At the band alignment in G0W0 (on r2SCAN's bands) level, the (0001) facet of CaBi₂O₆ [P3̄1m] shows a G0W0 ionization potential of the most stable surface of 7.40 eV and an electron affinity χ at the G_0W_0 level of 4.47 eV. At the band alignment in G0W0 (on r2SCAN's bands) level, the (0001) facet of KAs₄O₆I [P6/mmm] shows a G0W0 ionization potential of the most stable surface of 7.31 eV and an electron affinity χ at the G_0W_0 level of 2.72 eV. At the band alignment in G0W0 (on r2SCAN's bands) level, the (0 0 1) facet of ZrNF [P2₁/m] shows a G0W0 ionization potential of the most stable surface of 6.67 eV and an electron affinity χ at the G_0W_0 level of 3.42 eV. According to band alignment in G0W0 (on r2SCAN's bands), the (0001) facet of ZnTiSb₂O₆ [R3] has a G0W0 ionization potential of the most stable surface of 6.26 eV and an electron affinity χ at the G_0W_0 level of 2.19 eV. According to G0W0@r2SCAN, with the vacuum from r2SCAN, the (101̄0) facet of Al₃BC₃ [P6₃/mmc] has a G0W0 ionization potential of the most stable surface of 5.71 eV and an electron affinity χ at the G_0W_0 level of 2.63 eV. At the band alignment in G0W0 (on r2SCAN's bands) level, the (0 0 1) facet of Tl₂SrF₄ [I4/mmm] shows a G0W0 ionization potential of the most stable surface of 6.92 eV and an electron affinity χ at the G_0W_0 level of 1.56 eV. According to band alignment in G0W0 (on r2SCAN's bands), the (0 0 1) facet of TlAcOF₂ [P4/nmm] has a G0W0 ionization potential of the most stable surface of 5.71 eV and an electron affinity χ at the G_0W_0 level of 1.66 eV. At the band alignment in G0W0 (on r2SCAN's bands) level, the (1 0 0) facet of Li₂PbZnO₄ [I4̄] shows a G0W0 ionization potential of the most stable surface of 8.73 eV and an electron affinity χ at the G_0W_0 level of 5.90 eV. According to band alignment in G0W0 (on r2SCAN's bands), the (0001) surface of ZrNCl [R-3m] has a G0W0 ionization potential of the most stable surface of 7.63 eV and an electron affinity χ at the G_0W_0 level of 4.58 eV. According to band alignment in G0W0 (on r2SCAN's bands), the (1 0 1) facet of Zn₂GeSe₄ [I4̄2m] has a G0W0 ionization potential of the most stable surface of 7.00 eV and an electron affinity χ at the G_0W_0 level of 4.11 eV. According to band alignment in G0W0 (on r2SCAN's bands), the (112̄2) facet of LiSnIO₆ [P312] has a G0W0 ionization potential of the most stable surface of 9.27 eV and an electron affinity χ at the G_0W_0 level of 6.21 eV. At the band alignment in G0W0 (on r2SCAN's bands) level, the (1 0 0) facet of α-CsPbI₃ shows a G0W0 ionization potential of the most stable surface of 6.25 eV and an electron affinity χ at the G_0W_0 level of 3.74 eV. Experiment gives CsPbI3 (orthorhombic perovskite, Pnma) an ionisation energy of 6.25 eV (film, UPS with fitted band onset). According to band alignment in G0W0 (on r2SCAN's bands), the (101̄2) facet of HgAs₂O₆ [P3̄1m] has a G0W0 ionization potential of the most stable surface of 8.94 eV and an electron affinity χ at the G_0W_0 level of 5.83 eV. At the band alignment in G0W0 (on r2SCAN's bands) level, the (0 1 0) facet of TlBi(PO₄)₂ [Pm] shows a G0W0 ionization potential of the most stable surface of 8.48 eV and an electron affinity χ at the G_0W_0 level of 6.57 eV. At the band alignment in G0W0 (on r2SCAN's bands) level, the (0001) facet of GeI₂ [R3̄m] shows a G0W0 ionization potential of the most stable surface of 6.73 eV and an electron affinity χ at the G_0W_0 level of 3.83 eV. At the band alignment in G0W0 (on r2SCAN's bands) level, the (0001) facet of NeWS₂ [P6̄m2] shows a G0W0 ionization potential of the most stable surface of 6.47 eV and an electron affinity χ at the G_0W_0 level of 3.99 eV.